Calculated properties

europium hydroxide in P2_1/m by the Hubbard-I limit (on PBEsol, with multiplets scaled to measurement) -> lanthanide valence in the Hubbard-I approximation 3, CT energy (filled bands → 4f) 3.63 eV
ScEuNa2O4 in Cm by the Hubbard-I limit (on PBEsol, with multiplets scaled to measurement) -> lanthanide valence in the Hubbard-I approximation 3, CT energy (filled bands → 4f) 3.23 eV
YbKO2 in I-42d by the Hubbard-I limit (on PBEsol, with multiplets scaled to measurement) -> lanthanide valence in the Hubbard-I approximation 3, CT energy (filled bands → 4f) 4.4 eV
MoSmTe5 in P-1 by the Hubbard-I limit (on PBEsol, with multiplets scaled to measurement) -> lanthanide valence in the Hubbard-I approximation 3, position of the empty 4f level relative to E_F 1.18 eV